{"formula": "ordered Ge0.5Si0.5O2", "sg": "Cmmm", "case": "+1.2% strain applied along the [001] axis", "xc": "PBE0@PBE", "calculated band gap [eV]": 5.75}
{"formula": "Ge1 S4 Sb2", "sg": "R3m", "case": "P = 6 GPa", "xc": "GW (G0W0 from PBEsol)", "remark": "doubtful: the step to a band edge, which was taken from another method's bands, may not hold here", "calculated band gap [eV]": 0.26}
{"formula": "rock-salt CrN", "xc": "HSE06", "remark": "not the ground state", "calculated band gap [eV]": 0.00}
{"formula": "Mg2ZnO3", "sg": "C2/m", "case": "+1.5% biaxial strain in the (001) plane, other dimensions held", "xc": "PBE", "calculated band gap [eV]": 2.47}
{"formula": "Al2 Fe1 Ru1", "sg": "P4/mmm", "case": "P = 2 GPa", "xc": "r2SCAN", "calculated band gap [eV]": 0.00}
{"formula": "Se1 Sn1", "sg": "Cmcm", "case": "-1.5% [100] uniaxial strain, lateral dimensions fixed", "xc": "HSE06@PBE", "remark": "doubtful: the k-points may have missed a band edge, or a crossing of bands", "calculated band gap [eV]": 0.68, "experiment": "unstrained Se1 Sn1 (orthorhombic distorted rock salt): band gap 0.9 eV (300 K, indirect)"}
{"formula": "Cu2GaInSe4", "sg": "I-4", "xc": "HSEsol", "calculated band gap [eV]": 0.97}
{"formula": "alpha-WB", "sg": "I41/amd", "case": "-3% uniaxial strain along [110]", "xc": "PBEsol", "calculated band gap [eV]": 0.00, "experiment": "unstrained WB (I41/amd): band gap 0 eV (a metal, no gap)"}
{"formula": "B2 CoAl", "sg": "Pm-3m", "case": "+3% strain applied along the [111] axis", "xc": "r2SCAN", "calculated band gap [eV]": 0.00, "experiment": "unstrained CoAl (Pm-3m): band gap 0 eV (metallic, no gap)"}
{"formula": "Li1 Sb1 Se1 Te1", "sg": "P3m1", "xc": "PBE", "calculated band gap [eV]": 0.76}
{"formula": "Ag1 In1 S2", "sg": "I4/mcm", "xc": "PBEsol", "remark": "doubtful: the gap is so narrow that the bands may be crossed or inverted", "calculated band gap [eV]": 0.12, "experiment": "Ag1 In1 S2 (chalcopyrite, I-42d): band gap 1.9 eV (direct, at unspecified low temperature, electroreflectance)"}
{"formula": "Nb1 O10 P1 Ta2", "sg": "Amm2", "xc": "PBE0", "calculated band gap [eV]": 5.50}
{"formula": "Co1 Fe2 Pd1", "sg": "P4/mmm", "case": "sheared by +1.5% between the [100] and [001] axes", "xc": "r2SCAN", "remark": "doubtful: it relaxed to a cell whose proportions differ from the given one's by over 8%", "calculated band gap [eV]": 0.00}
{"formula": "Cs3Bi2", "sg": "C2/c", "xc": "PBEsol", "calculated band gap [eV]": 0.00}
{"formula": "CdNi2O4", "sg": "Fd-3m", "case": "no spin", "xc": "PBE+U", "calculated band gap [eV]": 0.00}
{"formula": "Bi1 Mn2 Sb1", "sg": "P-6m2", "xc": "PBEsol", "calculated band gap [eV]": 0.00}
{"formula": "Al3P2As", "sg": "P3m1", "case": "-1.2% biaxial strain in the (0001) plane", "xc": "mBJ", "calculated band gap [eV]": 1.94}
{"formula": "O2 Ti1", "sg": "Fd-3m", "xc": "HSE06", "calculated band gap [eV]": 4.61, "experiment": "O2 Ti1 (phase not stated): band gap 3.0 eV (bulk)"}
{"formula": "O6 Ru1 Sr2 Zr1", "sg": "I4/m", "case": "P = 1.5 GPa", "xc": "PBEsol", "calculated band gap [eV]": 0.00}
{"formula": "ilmenite-type MnSnO3", "sg": "R-3", "xc": "HSE03", "calculated band gap [eV]": 2.12}
{"formula": "Hf1 N4 Nb3", "sg": "Imm2", "case": "ε_biax = +3% in the (100) plane, all other strains zero", "xc": "PBE", "calculated band gap [eV]": 0.00}
{"formula": "Al2 O3", "sg": "R3m", "case": "+1.2% strain applied along the [0001] axis", "xc": "PBE+D4", "calculated band gap [eV]": 4.14, "experiment": "unstrained Al2 O3 (phase not stated): band gap 8.7 eV (approximate value)"}
{"formula": "skippenite (Bi2Se2Te)", "sg": "R-3m", "xc": "LDA", "calculated band gap [eV]": 0.45, "experiment": "Bi2Se2Te (alloy, R-3m): band gap 0.25 eV (ARPES at 10-80 K)"}
{"formula": "Cd1 Dy1 O6 Sb1 Sr1", "sg": "F-43m", "xc": "r2SCAN", "calculated band gap [eV]": 0.00}